crystal  space group  measured  functional  ρ(300 K) [μΩ·cm]
Ti₃AlB₄  #187  -  DFT-PBEsol  15.3
ZrTa₂Tc₂Os  #65  -  DFT (r2SCAN)  4.8
Cu7Sb  P4/mmm  -  DFT-PBEsol  6.3
MgNiAs  #129  -  DFT (r2SCAN)  33.9
CrB-type ThPt  -  -  DFT (r2SCAN)  14.8
Pt3Cd  Pm-3m  -  DFT-PBEsol  11.1
HfH  #166  -  DFT-PBEsol  36.1
Lu₂PtZn  #225  -  DFT (r2SCAN)  20.9
LiNiSb  #216  -  DFT (r2SCAN)  8.7
Th3Be2Si3H  P-62m  -  DFT-PBEsol  66.2
VGaAl₂  #139  -  DFT-PBEsol  23.6
Zr₄PdCd  #123  -  DFT (r2SCAN)  63.2
SrPt₂Cd₂  #139  -  DFT (r2SCAN)  11.5
HfZrAu  I4mm  -  DFT (r2SCAN)  27.4
ZrCuSi₂  #129  -  DFT (r2SCAN)  22.8
antiperovskite La3InN  Pm-3m  -  DFT (r2SCAN)  40.2
rhombohedral CaC₆  -  resistivity = 46 μΩ cm (in the basal plane, 300 K, dc four-probe)  DFT (r2SCAN)  18.1
Th2PoTe  Fm-3m  -  DFT (r2SCAN)  9.3
Ta₂Os  #139  -  DFT-PBEsol  22.9
ScCu2Si2  I4/mmm  -  DFT-PBEsol  9.8
Ta5Mo2Re  P4/mmm  -  DFT-PBEsol  6.4
LiTcGa₂  #139  -  DFT-PBEsol  27.6
Pd3Pb2Se2  R-3m  -  DFT-PBEsol  106.8
CuZn₃  #194  -  DFT (r2SCAN)  3.7